First-principles data

With HSEsol, we obtain for a neutral missing Cl atom (VCl) (site 3 of 3) in triclinic CuFeCl₃Br [P1, triclinic] (24-atom cell) (remark: doubtful) a calculated widest gap near the Fermi level of 1.293 eV. With DFT-PBEsol, we obtain for triclinic MoCo₃Si₃Ge [P1, triclinic] a density of states within about 0.4 eV of the Fermi level of 0.787 states/eV per atom and an energy of mixing from MoCo3Si4 and MoCo3Ge4 in the R3 structure of 16.36 meV/atom. Calculations on a substitutional Sn impurity at the In site (SnIn) in monoclinic In₂AlSb₃ [Cm, monoclinic] (1 in 10) with DFT-HSE06 yield a calculated widest gap near the Fermi level of 0.560 eV and a calculated gap between filled and empty levels of 0.000 eV. With DFT-PBEsol, we obtain for an orthorhombic Ti₂In(010) slab [Cmcm, orthorhombic] (14.4 Å film) a surface energy of 1.56 J/m². With DFT-PBEsol, we obtain for a neutral missing Zn atom (VZn) (site 8 of 8) in trigonal Zn₈SSe₇ [P3m1, trigonal] (48-atom cell) a calculated widest gap near the Fermi level of 1.241 eV and a calculated gap between filled and empty levels of 0.000 eV. With r2SCAN+rVV10+SOC, we obtain for a neutral He interstitial in YRhAl5 [P4/mmm] (56-atom cell, from the pure elements) a defect formation energy of 1.33 eV. Calculations on a neutral Mo interstitial (Moᵢ) in tetragonal Fr₂MoOCl₅ [I4mm, tetragonal] (36-atom cell) with DFT-PBEsol yield a net spin moment of the cell of 6 μB and a largest spin moment on one atom of 1.462 μB. Calculations on the (11-20) surface of NiGeO3 [R-3] (9.9 Å film) with PBEsol+DMFT yield a largest lasting moment of a d shell in the paramagnet of 1.914 μB and a largest instantaneous moment of a d shell of 1.942 μB. Calculations on a neutral missing Te atom (VTe) (site 2 of 4) in a sheet of Sb₆SeTe₈ (30-atom cell) with vdW-DF3-opt2 yield an electron affinity of 4.50 eV. With DFT-HSE06, we obtain for tetragonal Ba₂ScTaO₆ [P4/mmm, tetragonal] a calculated widest gap near the Fermi level of 4.470 eV and a calculated gap between filled and empty levels of 4.470 eV. When Ba2ScTaO6 (Fm-3m) is measured, the band gap is 4.66 eV (powder, diffuse reflectance). With MACE-MPA-0 (machine-learned potential), we obtain for orthorhombic La₂RuFeSi₄ [Amm2, orthorhombic] a volume of 18.8 Å³ per atom. Calculations on Ag3In2GaSe6 [C2] with DFT-HSE06 (remark: doubtful: it includes the strain energy of another functional's geometry) yield an energy of formation of -0.56 eV per atom. With MS1, we obtain for CoPd3 [I4/mmm] a density of states within about 0.4 eV of the Fermi level of 1.243 states/eV per atom, a spin polarisation near the Fermi level of -64.35 % and a largest spin moment on one atom of 2.311 μB. Measurements on CoPd3 (phase not stated) find an ordered moment of 2 μB (for Co, neutron diffraction). Calculations on a substitutional Na impurity at the Ge site (NaGe) in stannite Cu₂ZnGeSe₄ [I4̄2m, tetragonal] (1 in 4) with DFT-r2SCAN (remark: doubtful: a missing or small moment may come from starting with too little spin, or none) yield a calculated gap between filled and empty levels of 0.000 eV. Calculations on a hexagonal LaRh₂(101̄0) slab [P6₃/mmc, hexagonal] (4.6 Å film) with DFT-PBEsol yield a density of states within about 0.2 eV of the Fermi level of 1.404 states/eV per atom. Calculations on a neutral Zn vacancy (site 1 of 3) in CdHg3Zn4Te8 [Pmm2] (32-atom cell) with DFT-PBEsol yield a calculated widest gap near the Fermi level of 0.302 eV and a calculated gap between filled and empty levels of 0.000 eV. With GAM, we obtain for an orthorhombic Sc₂S₂Se(100) slab [Immm, orthorhombic] (14.9 Å film) (remark: doubtful: it includes the strain energy of another functional's geometry) a surface energy of 0.77 J/m². Calculations on the (110) surface of GaAl4N5 [I4/m] (9.1 Å film) with DFT-PBEsol yield an electron affinity of 2.85 eV. With PET-OMAD-S (machine-learned potential), we obtain for a neutral missing Zn atom (VZn) in rhombohedral Sr₃Rh₂Zn [R3̄c, rhombohedral] (24-atom cell, from the pure elements) a defect formation energy of 1.28 eV. Calculations on tetragonal TiNbWAl [P4mm, tetragonal] with DFT-r2SCAN yield an energy of formation of -0.25 eV per atom. With DFT-HSE06, we obtain for cubic YScInAl [F4̄3m, cubic] (remark: doubtful) a mean Fermi velocity of 3.978 10⁵ m/s. With DFT-r2SCAN, we obtain for a tetragonal WRh₂Cu(100) slab [I4/mmm, tetragonal] (5.8 Å film) a calculated band gap of 0.00 eV. Calculations on monoclinic VFe₂Pd₂Pt₄ [Cm, monoclinic] with DFT-r2SCAN (remark: doubtful) yield a mean distance from Pd to its 12 nearest neighbours of 2.756 Å and a mean distance from Pt to its 12 nearest neighbours of 2.756 Å. Calculations on the (100) surface of In2Al3N5 [C2] (7.3 Å film) with PET-OMat-S (machine-learned potential) yield a surface energy of 2.39 J/m².